## chalcopyrite ZnSnAs2 (space group I-42d)
DFT-PBE results
elastic tensor component C33: 81.8 GPa
elastic tensor component C44: 40.0 GPa
elastic tensor component C66: 40.0 GPa

## Mo2S3 (space group P21/m)
r2SCANh results
magnetic moment per atom: 0.07 μB per atom

## orthorhombic Ba3P3O10Cl (space group Pca21)
BLYP results
ΔEf: -2.74 eV atom⁻¹

## tetragonal Ni2B (space group I4/mcm)
optB86b-vdW results
cell volume per atom: 8.7 Å3/atom
expt.: volume = 8.82 Å³/atom (diffraction)

## Tl2SeO4 (space group Pnma)
B3LYP results
remark: it relaxed far from the starting structure
ΔEf: -0.87 eV atom⁻¹
expt.: formation enthalpy = -635.8 kJ/mol (298.15 K, solubility measurements)

## pyrope (Mg3Al2Si3O12)
vdW-DF-cx results
ΔEf: -2.98 eV atom⁻¹
expt.: formation enthalpy = -6286.5 kJ/mol (pyrope, 298.15 K)

## cubic Laves phase ScNi2
PET-OMATPES (a learned potential that was trained on r2SCAN), at its own relaxed structure and not DFT's results
ΔEf: -0.48 eV atom⁻¹
expt.: formation enthalpy = -129 kJ/mol (give or take 0.024, by direct synthesis calorimetry)

## siderite (FeCO3) (space group R-3c)
r2SCAN+rVV10, Reuss's bound, as under hydrostatic pressure results
bulk elastic modulus: 125 GPa
expt.: bulk modulus = 117 GPa (calcite structure, powder, 300 K, high-pressure XRD)

## Ba2TbNbO6 (space group I4/m)
r2SCAN+D4 results
εs: 41.9
expt.: Ba(Tb0.5Nb0.5)O3 (alloy): static permittivity = 39 (ceramic, microwave frequency)

## Cs2Ba3(P2O7)2 (space group P212121)
optB88-vdW results
lattice parameter a: 9.024 Å
b: 9.584 Å
length of lattice vector c: 18.781 Å
expt.: a = 9.017, b = 9.606, c = 18.689 Å (296 K, diffraction, on the paper's own axes)

## sulvanite Cu3VS4
B3LYP results
lattice parameter a: 5.567 Å
expt.: a = 5.37 Å (cubic, primitive cell)

## MnGeP2 (space group I-42d)
vdW-DF-cx results
cell volume per atom: 19.7 Å3/atom

## L12 Ni3Al
HSEsol results
ΘD: 533 K
expt.: Debye temperature = 391 K (calorimetric, specific heat)

## orthorhombic Ag2VI3O11 (space group Pbca)
r2SCAN+rVV10 results
ΔEf: -0.79 eV atom⁻¹

## rhombohedral Bi2Se3 (space group R-3m)
DFT-PBEsol results
lattice parameter a: 4.132 Å
length of lattice vector c: 28.539 Å
expt.: a = 4.138, c = 28.64 Å (tetradymite type, hexagonal axes)

## fcc PdH
r2SCAN0 results
bulk elastic modulus: 195 GPa
expt.: bulk modulus = 187 GPa (polycrystal, X-ray diffraction in a diamond anvil cell)

## tetragonal NaBH4 (space group P42/nmc)
DFT (LDA) results
bulk elastic modulus: 27 GPa
expt.: bulk modulus = 22.2 GPa (tetragonal)

## cubic BAs (space group F-43m)
PBE+D3 results
elastic tensor component C33: 278 GPa
elastic tensor component C44: 153 GPa
elastic tensor component C66: 153 GPa
expt.: C44 = 149 GPa (cubic, single crystal, 298 K)

## rhombohedral PtTe (space group R-3m)
MS2 results
P-wave velocity: 2.93 km/s
S-wave velocity VS: 1.55 km/s
ΘD: 178 K

## nine-layer rhombohedral BaRuO3
revPBE results
ΔEf: -1.65 eV atom⁻¹

## tetragonal Na2Ti2As2O (space group I4/mmm)
optB88-vdW results
ΔEf: -1.37 eV atom⁻¹

## NaLuS2 (space group R-3m)
r2SCAN+D3 results
cell volume per atom: 21.1 Å3/atom
expt.: volume = 21.49 Å³/atom (293 K, diffraction)

## orthorhombic BaSO4 (space group Pnma)
BLYP results
lattice parameter a: 9.073 Å
b: 5.664 Å
length of lattice vector c: 7.344 Å
expt.: a = 8.872, b = 5.452, c = 7.149 Å (powder XRD at ambient conditions, on the paper's own axes)

## hexagonal PtPb
HSEsol results
ΔEf: -0.35 eV atom⁻¹
expt.: formation enthalpy = -69.39 kJ/mol (high-temperature direct synthesis calorimetry)